crystal	space group	case	functional	V/N [Å³ per atom]	expt.
face-centered cubic platinum	-	under biaxial strain of +1.5% in the (111) plane	MEAM (force field)	15.2	unstrained Pt (Fm-3m): volume 15.08 Å³/atom (diffraction)
zirconium tritelluride	P21/m	-	r2SCAN+D3(BJ)	29.3	volume 28.95 Å³/atom (293 K, diffraction)
AgF3Li2	Immm	-	PET-MAD-S 1.6 (machine-learned potential)	10.9	-
Cl2Cs2F4Pt	I4/mmm	uniaxially strained by -1% along [001]	DFT-PBEsol	22.6	-